Ge2Bi3SbTe8 in P1, neutral germanium-on-tellurium antisite defect (Ge_Te) (site 8 of 8), 28-atom cell, from the pure elements / vdW-DF-cx (remark: doubtful: it includes the strain energy of another functional's geometry) / defect formation energy 1.88 eV
La3AgO6 in P2/m / HSEsol / computed direct band gap 2.655 eV / hole effective mass m_h* harmonically averaged over directions 2.636 m_e
Ti3Ag3S8 in R-3m, niobium substituting for titanium (Nb_Ti), 1 in 6 / GGA-PBEsol / energy of substitution 0.92 eV
MnFe5Pd2 in Cmmm / PBEsol+DMFT / largest long-lived d-shell local moment in the paramagnetic state 3.759 Bohr magnetons / instantaneous d-shell moment (maximum over sites) 3.877 Bohr magnetons
BaCuSbTe3 in P21/m / SevenNet-0 (machine-learned potential) / modulus of rigidity (Hill average) 12.75 GPa / polycrystalline Young's modulus (Hill) 33.49 GPa / Poisson's ratio (Voigt–Reuss–Hill average) 0.313 / longitudinal acoustic velocity (polycrystalline average) 2.849 km s⁻¹ / transverse sound velocity v_t of the polycrystalline aggregate 1.486 km s⁻¹ / Debye temperature from elastic constants 153.1 K
CdZnSeTe in Cc, (010) surface, 12.9 Å film / HSE / ionisation energy 5.97 eV
TaNiGe in Pnma, (100) surface, 12.4 Å film / HSE / work function φ 4.88 eV
UNi4In in F-43m, Ge substituting for In, 1 in 4 / GGA-PBEsol / DOS near E_F (about ±0.4 eV) 1.515 states/eV per atom / highest spin moment of any atom 0.652 Bohr magnetons
V2Fe3Si in P63/mmc / vdW-DF2 / magnetic moment 0.75 μ_B/atom
W2P3 in C2/m, arsenic substituting for phosphorus (As_P) (site 1 of 3), 1 in 18 / r2SCAN+SOC / DOS near E_F (about ±0.4 eV) 0.332 states/eV per atom
Ge5Si in C2/m, (001) surface, 10.2 Å film, hydrogen-capped / GGA-PBEsol / surface formation energy with respect to the bulk and H2 molecules 0.491 J/m2
CaLaCuGa in F-43m, (110) surface, 12.8 Å film / rMS-RPBEl / DOS near E_F (about ±0.2 eV) 0.715 states/eV per atom
BaSrMg2In6 in C222 / r²SCAN / K_0 41 GPa
FeIr5(010) surface in Cm, 4.1 Å film / HSE12s (remark: doubtful: it includes the strain energy of another functional's geometry) / specific surface energy 2.88 J/m2
corundum-type In2S3, antimony substituting for sulfur (Sb_S), 1 in 24 / r2SCAN+D4 / energy of substitution 2.95 eV
delafossite CuGaO2, zirconium substituting for copper (Zr_Cu), 25% Zr / r²SCAN (remark: doubtful: the moment doesn't fit the electron count, so bands are partly filled on this k-mesh) / net spin magnetic moment per cell 1.145 Bohr magnetons / highest spin moment of any atom 0.331 Bohr magnetons
Co3CuAl2(110) surface in P4mm, 7.9 Å film / HISS (remark: doubtful: it includes the strain energy of another functional's geometry) / specific surface energy 1.19 J/m2
Sc4IrCu2Al in R-3m, (10-10) surface, 4.0 Å film / GGA-PBEsol / DOS near E_F (about ±0.2 eV) 1.058 states/eV per atom
Ta5BGe3 in P63/mcm, neutral tantalum vacancy (V_Ta) (17-fold site), 36-atom cell / r²SCAN / DOS near E_F (about ±0.4 eV) 0.386 states/eV per atom
SrCuNiP2(100) surface in I-4m2, 6.0 Å film / HSEsol / computed band gap 0.00 eV
Cd3Zn2Te5(100) surface in I-4m2, 6.7 Å film / HSE / computed direct band gap 2.260 eV [observed: Zn0.40Cd0.60Te (alloy, F-43m): band gap = 1.84 eV (film, 4.5 K, exciton photoluminescence plus binding energy)]
Sr2GeO4(010) surface in Fddd, 7.8 Å film / optB86b-vdW / ionisation energy 5.47 eV
Y2Ni12P7 in P-6 / r²SCAN / DOS near E_F (about ±0.4 eV) 0.509 states/eV per atom
Cs2NaFeH6 in P-3m1 / PET-OMat-S (machine-learned potential) / K_0 14 GPa
SrP3 in C2/m, Sb substituting for P (site 4 of 4), 1 in 24 / r²SCAN / length of lattice vector a 11.64 Å / length of lattice vector b 7.512 Å / c lattice constant 8.654 Å / mean dopant–neighbour distance over the 2 closest atoms 2.521 Å / volumetric strain based on volume per atom 2.103 %
Li2HfCl6, selenium substituting for chlorine (Se_Cl) in a sheet, 1 in 24 / r²SCAN / net spin magnetic moment per cell 1 Bohr magnetons / highest spin moment of any atom 0.620 Bohr magnetons
B2 PdIn, iron substituting for palladium (Fe_Pd), 25% Fe / GGA-PBEsol / DOS near E_F (about ±0.4 eV) 0.359 states/eV per atom / spin polarization near E_F -0.46 % / net spin magnetic moment per cell 1.851 Bohr magnetons / highest spin moment of any atom 2.189 Bohr magnetons
HfVS2Se2, Bi substituting for V in a sheet, 1 in 6 / HSE / DOS near E_F (about ±0.4 eV) 0.119 states/eV per atom / spin polarization near E_F 13.03 % / net spin magnetic moment per cell 4.243 Bohr magnetons / highest spin moment of any atom 1.244 Bohr magnetons
CaNiCu4 in P-6m2, magnesium substituting for calcium (Mg_Ca), 25% Mg / HSE03 / DOS near E_F (about ±0.4 eV) 0.293 states/eV per atom
BaYBi in I4/mmm / GGA-PBEsol / volume 36.1 Å^3/atom
PbFAt, silver substituting for lead (Ag_Pb) in a sheet, 1 in 8 / HSE (remark: doubtful) / net spin magnetic moment per cell 0.496 Bohr magnetons / highest spin moment of any atom 0.098 Bohr magnetons
Ti4InC2P(11-20) surface in P-6m2, 6.2 Å film / GGA-PBEsol / DOS near E_F (about ±0.2 eV) 0.633 states/eV per atom